formula, symmetry, case, method, remark, mean atomic volume [Å³ per atom], measured
CsHI2, I4/mcm, uniaxial strain ε = -1% along [100], LDA, -, 37.5, -
4H-silicon carbide, P63mc, "initial structure: P63mc, variant 2", MEAM (force field), -, 10.4, SiC (R3m): volume = 10.33 Å³/atom (diffraction)
Ni5Al6, Immm, +2% biaxial strain in the (001) plane, r2SCAN, -, 12.8, -
orthorhombic tridymite (silica), C2221, uniaxial strain ε = +2% along [100], PBEsol, -, 15.8, unstrained SiO2 (C2221): volume = 15.08 Å³/atom (diffraction)
AgCo8Ni, P3m1, -, PBEsol, -, 11.1, -
MgPb3S6Sn2, C2/m, -, PBEsol0, -, 23.9, -
chalcopyrite magnesium germanium arsenide, -, -, r2SCAN, -, 24.6, -
Ag3Co3CuRh, P-4m2, under biaxial strain of -2.25% in the (110) plane, PBEsol, -, 13.1, -
Sn2CdS3, I4/mmm, I4mm order, r2SCAN, -, 23.8, -
NbAl5, R32, -, LDA, -, 15.8, -
SeO2 (selenium dioxide), Fdd2, -, r2SCAN, -, 14.0, "SeO2 (P42/mbc): volume = 14.58 Å³/atom (139 K, diffraction)"
Ge3Si5Ti4, Cm, -, r2SCAN, -, 14.9, -
Al2GaO6Sc, P-3m1, uniaxial strain ε = -1.5% along [0001], r2SCAN, -, 9.9, -
B3InN4, Cm, -, r2SCAN, -, 10.3, -
C2H8FN4O4P, Cc, P = 3 GPa, r2SCAN+D3(BJ), -, 8.1, "C2H8FN4O4P (Cc) at ambient pressure: volume = 9.40 Å³/atom (120 K, diffraction)"
Au3CrNi4, I4/mmm, -, r2SCAN, doubtful, 13.6, -
O2SbTi3, P-3m1, P = 6 GPa, r2SCAN+SOC, -, 12.4, -
HLi2S4Sb, P1, -, PBEsol, -, 20.4, -
ZrSeS, P-4m2, -, PBEsol, -, 23.9, -
GeRh4TiZn2, P4/mmm, -, PET-MAD-S 1.6 (machine-learned potential), -, 13.7, -
LuAgMo2O8, P-3m1, at 10 GPa, PET-OMat-S (machine-learned potential), -, 14.7, -
C2Cl2FNS, P212121, under biaxial strain of +3.6% in the (001) plane, HSE06+D3, -, 21.8, "unstrained C2Cl2FNS (P212121): volume = 20.56 Å³/atom (193 K, diffraction)"
HfZr, P-6m2, under biaxial strain of +3% in the (0001) plane, rSCAN, -, 23.7, -
C14H22CuN4, P-1, P = 1 GPa, r2SCAN+D3(BJ)-ATM, -, 7.6, "C14H22CuN4 (P-1) at ambient pressure: volume = 8.91 Å³/atom (173 K, diffraction)"
Au5In2Pd, Pmm2, -, PBEsol, -, 17.5, -
Al4NiRu3, Cmmm, uniaxial strain ε = +1.6% along [001], MACE-MPA-0 (machine-learned potential), -, 13.4, -
BiFS, P63mc, -, rev-vdW-DF2, -, 21.6, -
CrB-type YGe, Cmcm, -, PBEsol, -, 22.0, -
CrO8RbS2, P-3, -, r2SCAN, -, 13.8, -
CCl3F3Sn, C2/m, -, LDA, -, 20.8, -
Al2Ga2PSb3, P1, "ordering with P1 symmetry, 42% of pairs unlike", PBEsol, -, 26.5, -
LuC2 (lutetium dicarbide), C2/c, -, PBEsol, -, 12.4, -